Calculated properties

Task: estimate the r2SCAN+SOC result for the (110) surface of WPd3Cu2 (P4/mmm) (5.9 Å film).
Answer: work function Φ 4.76 eV

Q: What does HISS give for a sheet of Hf3PtSe8 (C2/m) (2 layers)?
A: The ionization potential is 6.07 eV.

Task: estimate the DFT (LDA) result for the (101) surface of HfSb2 (I4/mcm) (11.3 Å film).
Answer: electronic density of states near the Fermi level (within about 0.2 eV) 0.447 states/eV per atom

Task: estimate the hybrid DFT (HSE06) result for a neutral Pt-on-Pd antisite in CaPt3PdB (P6/mmm) (36-atom cell).
Answer: electronic density of states near the Fermi level (within about 0.4 eV) 0.329 states/eV per atom

Q: What does DFT (r2SCAN) give for a nanosheet of ordered SnTe0.25S1.75 (No. 156) (1-layer-thick film) (remark: doubtful)?
A: The CBM depth below vacuum is 5.35 eV.

Q: What does DFT (LDA) give for Ni6 Pd1 (No. 166)?
A: The total magnetic moment per atom is 0.58 μB per atom.

Q: What does HSEsol give for the (110) surface of Au4 Cr1 Pd4 (No. 139) (11.9 Å slab) (remark: not the ground state)?
A: The work function Φ is 5.16 eV.

Q: What does MACE-MPA-0 (machine-learned potential) give for the (010) surface of Ca1 Nb2 O6 (No. 12) (3.8 Å slab)?
A: The specific surface energy is 0.71 J/m2.

Q: What does DFT (LDA) give for Se substituting for O (next to 1 Mg and 3 Ti) in karrooite (MgTi2O5) (Cmcm) (1 in 30) (remark: doubtful: it includes the strain energy of another functional's geometry)?
A: The energy of substitution is 6.35 eV.

Task: estimate the mBEEF result for the (100) surface of Pd1 Y3 (No. 62) (7.0 Å slab).
Answer: work function Φ 3.02 eV

Q: What does DFT-PBEsol give for a slab model of the (10-10) surface of Ge1 Ni2 Y1 (~10 Å thick, indexed on the ordered crystal's axes, outermost Ni replaced by Co)?
A: The electronic density of states near the Fermi level (within about 0.2 eV) is 0.903 states/eV per atom, the DOS spin polarization near EF is -26.16 % and the largest atomic spin magnetic moment is 1.001 μB.

Q: What does DFT (r2SCAN) give for the (10-10) surface of CsRb3Au4 (R-3m) (8.3 Å film)?
A: The specific surface energy is 0.23 J/m2.

Q: What does DFT-PBEsol give for β-WB?
A: The volume is 10.3 Å³/atom.
Measurements on WB (I41/amd) find a volume of 10.27 Å³/atom (diffraction).

Task: estimate the DFT-PBEsol result for Nb5 Rh1 Ta2 (No. 139).
Answer: electronic density of states near the Fermi level (within about 0.4 eV) 0.821 states/eV per atom

Q: What does hybrid DFT (HSE06) give for the (11-20) surface of F6 Sr1 Zn2 (No. 162) (10.6 Å slab)?
A: The CBM depth below vacuum is 2.72 eV.

Q: What does DFT-PBEsol give for the (11-20) surface of ordered Ba0.5Ca0.5AuAs (No. 164) (4.5 Å slab)?
A: The ionization potential is 3.61 eV.

Task: estimate the DFT (r2SCAN) result for the (010) surface of Mo6 Nb1 W3 (No. 11) (6.7 Å slab).
Answer: average nearest-neighbor distance 2.666 Å, distance between the top and bottom atomic planes of the slab 4.611 Å and minimum nearest-neighbour distance 2.624 Å

Task: estimate the DFT-PBEsol result for Ti_Sc (site 1 of 3) in Sc3 Zr1 (No. 12) (substituted fraction x = 1/24).
Answer: electronic density of states near the Fermi level (within about 0.4 eV) 1.462 states/eV per atom

Q: What does rev-vdW-DF2 give for Nb2MoZn (P4/mmm) (remark: doubtful: it includes the strain energy of another functional's geometry)?
A: The heat of formation is -0.07 eV atom⁻¹.

Task: estimate the rVV10 result for ScSbSe3 (R3m).
Answer: heat of formation -0.94 eV atom⁻¹

Task: estimate the hybrid DFT (HSE06) result for neutral V_Cu in Ca4 Cu1 Ga1 (No. 97) (24-atom host supercell, chemical potentials taken from the elemental phases) (remark: doubtful: it includes the strain energy of another functional's geometry).
Answer: E_f 0.34 eV

Task: estimate the AM05 result for the (001) surface of Co5 Ni2 (No. 12) (5.4 Å slab) (remark: doubtful: it includes the strain energy of another functional's geometry).
Answer: specific surface energy 3.33 J/m2

Task: estimate the r2SCAN+D3(BJ) result for demicheleite-(Cl) (BiSCl).
Answer: theoretical largest energy gap near the Fermi level 2.163 eV and theoretical energy gap between occupied and unoccupied states 2.163 eV
When it is measured, the band gap is 1.9 eV (powder).

Task: estimate the PBEsol+SOC result for Co2 Pd1 Pt1 Si2 (No. 99).
Answer: electronic density of states near the Fermi level (within about 0.4 eV) 0.837 states/eV per atom

Q: What does DFT (r2SCAN) give for Bi_Si in Hf5 Si3 (No. 193) (substituted fraction x = 1/12)?
A: The energy of substitution is 2.21 eV.

Q: What does DFT (r2SCAN) give for neutral In_Ge in Cd1 Ge1 In2 O6 (No. 146) (40-atom host supercell, chemical potentials taken from the elemental phases)?
A: The E_f is 2.35 eV.

Task: estimate the DFT (r2SCAN) result for neutral V_Mo in ordered W1.5Mo1.5Al (No. 155) (simulation box of 32 atoms).
Answer: electronic density of states near the Fermi level (within about 0.4 eV) 0.470 states/eV per atom

Q: What does SevenNet-0 (machine-learned potential) give for Co3 Ni1 Rh2 (No. 156)?
A: The isotropic shear modulus μ (Hill approximation) is 70.69 GPa, the Young's modulus E in the Hill approximation is 193.7 GPa, the stiffness matrix element C11 is 381.8 GPa, the stiffness matrix element C12 is 257.3 GPa, the stiffness matrix element C13 is 153.0 GPa and the stiffness matrix element C33 is 366.3 GPa.

Task: estimate the DFT-PBEsol result for the (11-20) surface of ordered NaNbSe1.5S0.5 (No. 156) (5.2 Å slab).
Answer: CBM depth below vacuum 4.04 eV

Task: estimate the DFT (r2SCAN) result for the (001) surface of CuMoO4-III (5.8 Å slab) (remark: not the ground state; doubtful: two programs disagree under PBEsol).
Answer: total magnetic moment per atom 0.17 μB per atom

Task: estimate the DFT-PBEsol result for the (001) surface of Ca2LaSbO6 (P21/c) (8.2 Å film) (remark: doubtful: the cells may differ in a second way, such as a distortion that only some of them made, so their differences needn't come from the stated change).
Answer: theoretical direct band gap 3.192 eV

Task: estimate the DFT (LDA) result for the (100) surface of Ge1 Ir1 Mg1 (No. 129) (12.2 Å slab).
Answer: work function Φ 4.51 eV